{"formula": "CeIr2", "sg": "Fd-3m", "xc": "B3LYP", "ΔE_f [eV atom⁻¹]": -0.96}
{"formula": "beta-strontium carbodiimide", "xc": "r²SCAN-L", "ΔE_f [eV atom⁻¹]": -0.93, "experimental value": "SrCN2 (phase not stated): formation enthalpy -72.5 kcal/mol (298 K)"}
{"formula": "La4Cu6MnS10", "sg": "#2", "xc": "PBE", "volume [Å3/atom]": 19.5, "experimental value": "volume 19.36 Å³/atom (diffraction)"}
{"formula": "cubic scandium(III) fluoride", "xc": "LAK", "bulk elastic modulus [GPa]": 101, "experimental value": "bulk modulus 61 GPa (290 K, neutron powder diffraction)"}
{"formula": "lithium nitrate (LiNO3)", "sg": "#167", "case": "r2SCAN-optimized structure", "xc": "diffusion Monte Carlo", "cohesion energy [eV atom⁻¹]": 3.82}
{"formula": "ZnTe", "sg": "F-43m", "xc": "r2SCAN", "C33 [GPa]": 71.9}
{"formula": "PbBiO2Cl", "sg": "Cmcm", "xc": "optB86b-vdW", "volume [Å3/atom]": 19.6, "experimental value": "volume 19.49 Å³/atom (diffraction)"}
{"formula": "wurtzite-derived Zn2PN3", "xc": "r2SCAN", "unit cell dimension a [Å]": 9.332, "lattice constant b [Å]": 5.450, "lattice parameter c [Å]": 4.933, "experimental value": "a = 9.378, b = 5.477, c = 4.924 Å (powder X-ray diffraction, on the paper's own axes)"}
{"formula": "Cs2KMnF6", "sg": "#225", "xc": "revTPSS", "net magnetization [μB per atom]": 0.40}
{"formula": "Na2SrGeS4", "sg": "#161", "case": "r2SCAN-optimized structure", "xc": "G0W0 and the Bethe-Salpeter equation, for the lowest exciton, which may be dark or indirect", "theoretical optical band gap energy [eV]": 3.99, "experimental value": "band gap 3.8 eV (powder, optical absorption edge)"}
{"formula": "rock-salt CrN", "sg": "Fm-3m", "xc": "OFR2", "remark": "in the listed cell's axes, as a mean over any domains of the calculated Pmmn structure", "C11 [GPa]": 610, "C12 [GPa]": 102, "C13 [GPa]": 102, "C33 [GPa]": 610, "C44 [GPa]": 141, "C66 [GPa]": 141, "experimental value": "CrN (Fm-3m): C11 540 GPa (film, X-ray diffraction strain analysis of a polycrystalline coating)"}
{"formula": "L12 FePd3", "xc": "vdW-DF2", "volume [Å3/atom]": 16.2}
{"formula": "mercury dichloride (HgCl2)", "sg": "#62", "xc": "r2SCAN", "ΔE_f [eV atom⁻¹]": -0.80, "experimental value": "formation enthalpy -55 kcal/mol (HgCl2 type, 298 K)"}
{"formula": "weissbergite (thallium antimony disulfide)", "case": "r2SCAN+rVV10 optimized structure", "xc": "r²SCAN+rVV10 with independent particles and HSE06's gap, where absorption reaches 1 per μm", "theoretical optical band gap energy [eV]": 2.08, "experimental value": "band gap 1.67 eV (direct)"}
{"formula": "orthorhombic CuFe2S3", "xc": "MS2", "isotropic modulus of rigidity [GPa]": 23.3, "effective isotropic Young modulus Y [GPa]": 62.8, "aggregate Poisson's ratio": 0.346, "C11 [GPa]": 109, "C12 [GPa]": 47.3, "C13 [GPa]": 48.9}
{"formula": "galena (PbS)", "sg": "Fm-3m", "xc": "LDA", "isotropic modulus of rigidity [GPa]": 33.3, "effective isotropic Young modulus Y [GPa]": 85.2, "aggregate Poisson's ratio": 0.279, "C11 [GPa]": 162, "C12 [GPa]": 15.1, "C13 [GPa]": 15.1, "experimental value": "shear modulus 31.9 GPa (295 K, Voigt-Reuss-Hill average of measured elastic constants), Young's modulus 70.2 GPa (300 K, ultrasonic pulse-echo), Poisson's ratio 0.28 (300 K, ultrasonic pulse-echo), C11 127 GPa (rock salt, 300 K), C12 29.8 GPa (galena, single crystal, 298 K)"}
{"formula": "3R-LaCuO2", "xc": "AM05", "remark": "without LO-TO splitting", "top zone-centre optical mode [cm⁻¹]": 644, "experimental value": "highest zone-centre phonon 652 cm⁻¹ (3-layer polytype, powder, Raman)"}
{"formula": "tolbachite (copper dichloride)", "xc": "vdW-DF3-opt2", "volume [Å3/atom]": 21.3, "experimental value": "volume 21.92 Å³/atom (diffraction)"}
{"formula": "orthorhombic neodymium gallium oxide", "xc": "r²SCAN+rVV10", "ΔE_f [eV atom⁻¹]": -3.01}
{"formula": "Ga2SnGeS6", "sg": "Fdd2", "xc": "r²SCAN, corrected for spin-orbit coupling", "ΔE_f [eV atom⁻¹]": -0.59}
{"formula": "BaMn2As2", "sg": "I4/mmm", "xc": "revTPSS", "remark": "in its own antiferromagnetic order", "net magnetization [μB per atom]": 0.00}
{"formula": "wurtzite cadmium(II) sulfide", "sg": "#186", "xc": "r²SCAN+D3", "C33 [GPa]": 94.1, "C44 [GPa]": 14.2, "C66 [GPa]": 15.4, "experimental value": "C33 94.4 GPa, C44 14.3 GPa (hexagonal, single crystal), C66 16.3 GPa"}
{"formula": "RbCu2VS4", "sg": "#40", "xc": "PBE", "ΔE_f [eV atom⁻¹]": -0.85}
{"formula": "alpha-iron sesquioxide", "sg": "#167", "xc": "HSE06", "ΔE_f [eV atom⁻¹]": -1.76, "experimental value": "formation enthalpy -825 kJ/mol (dehydrated at 400 C)"}
{"formula": "VMoO5", "sg": "P4/n", "xc": "PBE0", "ΔE_f [eV atom⁻¹]": -2.24}
{"formula": "MnSn2", "sg": "I4/mcm", "xc": "vdW-DF2", "volume [Å3/atom]": 23.8, "experimental value": "volume 19.94 Å³/atom (157 K, diffraction)"}
{"formula": "Ti2GeC MAX phase", "sg": "P63/mmc", "xc": "OFR2", "volume [Å3/atom]": 13.2}
{"formula": "pyrochlore yttrium dititanate", "xc": "LDA", "C33 [GPa]": 372, "C44 [GPa]": 109, "C66 [GPa]": 109, "experimental value": "C44 97.2 GPa (at room temperature, by resonant ultrasound spectroscopy, on a single crystal)"}
{"formula": "Ba3ThSe7", "sg": "#44", "case": "r2SCAN+rVV10 optimized structure", "xc": "G0W0 from r²SCAN", "theoretical electronic band gap [eV]": 2.28}
{"formula": "cotunnite-type lead dibromide", "sg": "#62", "xc": "r²SCAN, corrected for spin-orbit coupling", "theoretical min. direct gap [eV]": 3.02, "experimental value": "optical gap 3.93 eV (8 K, two-photon excitation spectroscopy)"}
{"formula": "Os2Si3", "sg": "Pbcn", "xc": "HSE06", "volume [Å3/atom]": 13.8, "experimental value": "volume 13.74 Å³/atom (diffraction)"}
{"formula": "CsInCl3", "sg": "I4/m", "xc": "revPBE", "theoretical min. direct gap [eV]": 2.54, "experimental value": "optical gap 2.9 eV (charge-ordered distorted double perovskite, 300 K, optical absorbance in diamond anvil cell)"}